compound  space group  case  functional  remark  result  lab value
ordered BaHg₀.₅Zn₀.₅O₂  P4/mmm  -1% biaxial strain in the (001) plane  DFT-PBE  -  lattice parameter a 4.008 Å; c-axis lattice parameter 9.475 Å; theoretical density 6.596 g/cm^3; mean nearest-neighbour distance 2.188 Å; minimum distance from Hg to its nearest neighbors 2.014 Å; first-shell Hg bond distance (max.) 2.014 Å  -
Zr₃Si₃N₈  R3  +1% uniaxial strain along [0001]  DFT-PBE  -  mean ε_trans -0.289 %  -
ZnTlGe  P63mc  on the lattice of LiTlGe  DFT-PBE  -  D(E) averaged from about 0.2 eV below to about 0.2 eV above EF 0.414 states/eV per atom  -
VO₂  Fm-3m  -  DFT-PBE  -  DOS at EF 0.650 states/eV per atom; average vF 1.327 10⁵ m/s; spin polarization near EF 100 %; highest spin moment of any atom 1.106 μ_B  -
MgZn₂O₃  P3m1  +0.75% biaxial strain in the (10-10) plane  rigid-ion Morse (force field)  -  E_strained − E_unstrained 0.598 meV atom⁻¹; avg. in-plane stress (+ = tension) 1.083 GPa  -
LuNi₂Si₂  I4/mmm  on the lattice of ScNi2Si2  DFT-PBEsol  -  D(E) averaged from about 0.2 eV below to about 0.2 eV above EF 0.639 states/eV per atom; directionally averaged bare plasma frequency 5.240 eV; in-plane Drude plasma frequency 4.638 eV; bare c-axis plasma frequency ωp,c 6.273 eV; direction-averaged ρλ 8.868 10⁻¹⁶ Ω m²; (ρλ)_ab 10.72 10⁻¹⁶ Ω m²  -
La₃Mg  Pm-3m  -  DFT-PBEsol  -  V/N 31.7 Å³ per atom  -
Si₂CGe  I-42d  -1.5% biaxial strain in the (100) plane  DFT-PBEsol  -  E_strained − E_unstrained 5.654 meV atom⁻¹; avg. in-plane stress (+ = tension) -3.915 GPa  -
low clinoenstatite MgSiO₃  -  -  r2SCAN+D3(BJ)  -  calculated Eg^dir 5.369 eV  MgSiO3 (enstatite, Pbca): band gap 8.8 eV (300 K, normal-incidence specular reflectance)
ordered Zr₀.₅Ti₀.₅Se₂  P2₁/m  -  MACE-MPA-0+D3(BJ) (machine-learned potential)  -  E_form -1.16 eV/atom  -
Au2CuSn3  C2/m  -  SCAN  -  D(E) averaged from about 0.4 eV below to about 0.4 eV above EF 0.350 states/eV per atom  -
2H-ZnS  -  -0.5% biaxial strain in the (0001) plane  DFT-PBE  -  minimum optical phonon frequency ω_min at the Γ point (imaginary modes negative) 67.51 cm⁻¹; ε∞ (isotropic average) 5.845  unstrained ZnS (zincblende, F-43m): electronic permittivity 5.14
zinc-blende GaN  F-43m  -  PBE+D3(BJ)  -  ε∞ (isotropic average) 6.062; n_avg (long-wavelength limit, mean over directions) 2.462; birefringence (ne − no) 0.000  electronic permittivity 5.35 (zinc blende, single crystal, 300 K), refractive index 2.5 (zincblende, at 413 nm)
KBiO₂  R-3m  -  PBE+D3(BJ)  -  bulk modulus 71 GPa  -
ordered Cs₀.₅Rb₀.₅CdF₃  Fm-3m  +1% uniaxial strain along [111]  mBJ  -  CBM effective mass 0.56 m₀  -
CaPbTi2O6  P4/mmm  -  DFT-PBE  -  calculated E_gap 1.56 eV  -
MoCo₂B₄  Immm  -  DFT-PBEsol  -  D(E) averaged from about 0.2 eV below to about 0.2 eV above EF 0.264 states/eV per atom  -
ordered CdHf₀.₅Zr₀.₅O₃  Fm-3m  -  DFT-r2SCAN  -  theoretical density 7.189 g/cm^3; mean nearest-neighbour distance 2.208 Å; lattice parameter a 8.171 Å; average nearest-neighbor distance at the 12-coordinate Cd site 2.889 Å  -
GaBNAs  P-6m2  at 1 GPa  PET-MAD-S 1.6+D3(BJ) (machine-learned potential)  -  V/N 16.7 Å³ per atom  -
ordered CdSe₀.₂Te₀.₈  R3m  +1.6% biaxial strain in the (0001) plane, other dimensions held  DFT-PBE  -  E_strained − E_unstrained 4.675 meV atom⁻¹; avg. in-plane stress (+ = tension) 1.279 GPa  -
frohbergite (FeTe₂)  -  -3% uniaxial strain along [010]  DFT-r2SCAN  -  calculated E_gap 0.39 eV  unstrained FeTe2 (marcasite, Pnnm): band gap 0.92 eV (polycrystal, thermal gap, from data above 600 K)
NiClBr  -  atomically thin sheet  DFT-HSE06  doubtful  VBM depth below vacuum 7.07 eV  -
HfTi₂VO₈  Cm  -  PET-OMat-S+D3(BJ) (machine-learned potential)  -  Hill-averaged shear modulus GH 51.09 GPa; polycrystalline Young's modulus (Hill) 139.0 GPa; Poisson's ratio (Voigt–Reuss–Hill average) 0.360; longitudinal sound velocity vl (polycrystalline) 6.865 km s⁻¹; polycrystalline shear wave velocity 3.209 km s⁻¹; elastic Debye temperature θD 461.8 K  -
HfNbAlC  P-3m1  +1.5% uniaxial strain along [0001]  DFT-PBE  -  D(E) averaged from about 0.2 eV below to about 0.2 eV above EF 0.337 states/eV per atom; E_strained − E_unstrained 2.474 meV atom⁻¹; σ (uniaxial, tension positive) 3.302 GPa  -
NbWAl₆  P4/mmm  -  r2SCAN+SOC  -  V/N 15.3 Å³ per atom  -
PtCu₅Sn₆  C2/m  +2% biaxial strain in the (001) plane  DFT-PBEsol  -  first-shell Sn bond distance (max.) 2.785 Å; ε⊥ (normal to the (001) plane) -1.724 %  -
cubic Na₂S  -  -0.8% biaxial strain in the (001) plane  DFT (LDA)  -  calculated Eg^dir 2.244 eV  -
ordered AlP₀.₅As₀.₅  P-4m2  on the lattice of Ga2PAs  DFT-r2SCAN  -  calculated E_gap 1.56 eV  -
RuCoSi₄  P4/mmm  at 4 GPa  DFT-PBE  -  relative volume change -2.205 %  -
ordered Ta₀.₅Nb₀.₅C  P-6m2  -  DFT-PBE  -  E_form -0.48 eV/atom  -
Co  Fm-3m  -  DFT-PBEsol  doubtful  elastic stiffness coefficient c12 194.0 GPa  C12 160 GPa (298 K)
Ga4AlP5  Cm  +1% biaxial strain in the (001) plane  HSE06@PBE  -  calculated Eg^dir 2.482 eV  -